Computed values

crystal & symmetry & case & method & remark & highest-frequency Γ mode without LO–TO splitting [cm^-1] & experimental value \\
\hline
GaAl5P3Bi3 & Pmm2 & - & DFT-PBEsol & without LO-TO splitting & 407 & - \\
Ni$_{5}$Ge & Cmmm, orthorhombic & using the Ni$_{5}$Si cell parameters & DFT-r2SCAN & without LO-TO splitting & 316 & - \\
stannite Cu$_{2}$CdSiTe$_{4}$ & - & -1% [100] uniaxial strain & DFT-PBEsol & without LO-TO splitting & 350 & - \\
SnZrSi$_{2}$O$_{7}$ & C2, monoclinic & using the SnZrGe$_{2}$O$_{7}$ cell parameters & DFT-PBEsol & without LO-TO splitting & 923 & - \\
CsCl-type cobalt monosilicide & Pm$\bar{3}$m, cubic & -0.5% [001] uniaxial strain & DFT-r2SCAN & without LO-TO splitting & 293 & unstrained CoSi (P213): highest zone-centre phonon 420 cm⁻¹ (single crystal, infrared reflectivity) \\
Cd2Pb2SeS3 & C2 & - & DFT-r2SCAN & without LO-TO splitting & 246 & - \\
TiMo$_{2}$SiC$_{2}$ & P6$_{3}$/mmc, hexagonal & - & DFT-PBEsol & without LO-TO splitting & 697 & - \\
Sc2Te3 & R-3 & - & DFT-PBEsol & without LO-TO splitting & 277 & - \\
RuGa$_{2}$ & Fddd, orthorhombic & under an applied pressure of 4.5 GPa & DFT (LDA) & without LO-TO splitting & 311 & - \\
TiWRhAl3 & Amm2 & - & SevenNet-0 (machine-learned potential) & without LO-TO splitting & 302 & - \\
LiAuO$_{2}$ & Cmcm, orthorhombic & - & DFT-PBEsol & without LO-TO splitting & 598 & - \\
BeCdGe$_{2}$Bi$_{4}$ & I$\bar{4}$, tetragonal & - & DFT-r2SCAN & without LO-TO splitting & 400 & - \\